Simulation summary

orthorhombic TiRuIr$_{2}$O$_{8}$ in Pmmm, orthorhombic, (001) in-plane biaxial strain of +2% by GGA-PBE → volume 11.1 Å³/atom
Ta2VN3 in P-6 by GGA-PBEsol → volume 10.5 Å³/atom
Fe2CoNi in P4/mmm, -1% biaxial strain in the (001) plane by PET-OMat-S (machine-learned potential) → volume 11.4 Å³/atom
trigonal TaWS$_{4}$ in P-3m1, trigonal by r2SCAN+D3(BJ) → volume 18.7 Å³/atom
rhombohedral Sn$_{5}$Si$_{9}$ in R3m, rhombohedral, ε_[11-20] = -1.2%, uniaxial by PET-OMAD-S (machine-learned potential) → volume 24.7 Å³/atom
rhombohedral Nb$_{2}$CN in R-3m, rhombohedral by LDA → volume 10.6 Å³/atom
CsCl-type PdMg in Pm-3m, cubic by GGA-PBEsol → volume 15.6 Å³/atom [measured: volume 15.19 Å³/atom (diffraction)]
TiW in Cmmm by r2SCAN+rVV10 → volume 15.8 Å³/atom
Al4TeSeS2 in P3m1 by r2SCAN+D3(BJ) → volume 24.7 Å³/atom
MnRh2O4 in Fd-3m, -1.2% biaxial strain in the (001) plane by CHGNet 0.3.0 (machine-learned potential) → volume 11.9 Å³/atom
rhombohedral GaAlP$_{2}$ in R3m, rhombohedral, R3m atomic arrangement with 38% mixed pairs by MACE-MPA-0 (machine-learned potential) → volume 20.8 Å³/atom
trigonal MoSiC$_{2}$ in P3m1, trigonal by PET-MAD-S 1.6 (machine-learned potential) → volume 11.6 Å³/atom